crystal; symmetry; case; theory; calculated Eg [eV]; experiment
Li2RhAl; F-43m; -; LAK; 0.00; -
fluorite-type lutetium dihydride; -; -; LDA; 0.00; band gap 0 eV (cubic fluorite, metallic, no gap)
hexagonal HfNbN₂; P6̄m2, No. 187; on the lattice of HfZrN2; PBEsol; 0.00; -
perovskite BaZrS3; Pnma; -; HSE06; 1.60; band gap 1.92 eV (single crystal, 295 K, band-to-band photoluminescence)
rhombohedral In₂AlGaS₆; R3, No. 146; -; PBE0@PBE; 2.22; -
SnLaSbTe₄; -; two-dimensional crystal; PBEsol; 0.68; -
B8 aluminum phosphide; -; +1% biaxial strain in the (0001) plane, other dimensions held; r2SCAN; 0.00; unstrained AlP (F-43m): band gap 2.45 eV (300 K, indirect absorption edge)
Zn8S5Se3; P3m1; +2% biaxial strain in the (0001) plane; PBEsol; 1.40; -